First-principles data

formula & space group & case & method & remark & result & measured \\
\hline
Rh$_2$CuSe$_4$ & Fd$\bar{3}$m & under biaxial strain of -2.25% in the (100) plane, other dimensions fixed & PBEsol & - & density of states within about 0.4 eV of the Fermi energy 0.420 states/eV per atom; energy relative to the unstrained structure 14.56 meV/atom; average in-plane stress (σ$_{xx}$ + σ$_{yy}$)/2 (tensile > 0) -5.630 GPa & - \\
PbV$_3$C & Cmcm & - & r2SCAN & - & cell volume per atom 14 Å³ per atom & - \\
V$_3$TaMo$_2$C$_4$ & P$\bar{3}$m1 & - & HSE06 & - & computed band gap E$_g$ 0.0 eV & - \\
AlZn$_2$PN$_4$ & I$\bar{4}$ & - & MACE-MPA-0 (machine-learned potential) & - & enthalpy of formation -0.7 eV atom⁻¹ & - \\
GaSeBr$_7$ & Pc & under uniaxial strain of -1% in the [100] direction & rev-vdW-DF2 & - & harmonic average of the effective mass of holes over crystal directions 2.562 m0 & - \\
SnVS$_3$Se & Ima2 & -1% isotropic strain within the (001) plane & HSE06 & - & magnetization M 0.2 μB/atom & - \\
GaInAs$_2$ & P3m1 & using the InGaSb$_2$ cell parameters & LDA & without LO-TO splitting & highest-frequency Γ mode without LO–TO splitting 188 cm^-1 & - \\
MnIrO4 & P2/m & +2% biaxial strain in the (100) plane & r2SCAN+rVV10 & doubtful & maximum first-shell Mn–neighbour separation r$_{max}$ 1.960 Å; ε$_⊥$ (normal to the (100) plane) -2.545 % & - \\
Bi$_3$CoMn & Cmmm & - & r2SCAN+rVV10 & - & computed band gap E$_g$ 0.0 eV & - \\
Al$_8$Rh$_5$Ir & P2/m & under biaxial strain of +1.5% in the (001) plane, other dimensions fixed & PBEsol & - & computed band gap E$_g$ 0.0 eV & - \\
Pb5SnS5Se & Pm & - & AM05 & doubtful: it includes the strain energy of another functional's geometry & enthalpy of formation -0.5 eV atom⁻¹ & - \\
Ru$_3$Si$_2$B$_2$ & Cmmm & - & r2SCAN & - & cell volume per atom 11 Å³ per atom & - \\
CrTa$_{11}$ & Cmmm & P = 4 GPa & r2SCAN & - & cell volume per atom 17 Å³ per atom & - \\
FeNi & R$\bar{3}$m & - & r2SCAN & - & enthalpy of formation 0.0 eV atom⁻¹ & - \\
MoHgBa$_2$O$_6$ & Fm$\bar{3}$m & - & LDA & - & median optical transition energy 5.702 eV; ν (Hill average) 0.380; longitudinal wave velocity of the polycrystalline aggregate 4.987 km s⁻¹; polycrystalline shear wave velocity 2.194 km s⁻¹; Debye temperature from elastic constants 302.9 K & - \\
wolframite-type MoNiO$_4$ & P2/c & - & PBEsol+SOC & - & maximum atom-resolved spin moment 1.512 μ_B; highest atom-resolved orbital moment m$_L$ in absolute value 0.155 μ_B & MoNiO4 (C2/m): ordered moment = 1.45 μB (for Ni, 1.5 K, neutron powder diffraction) \\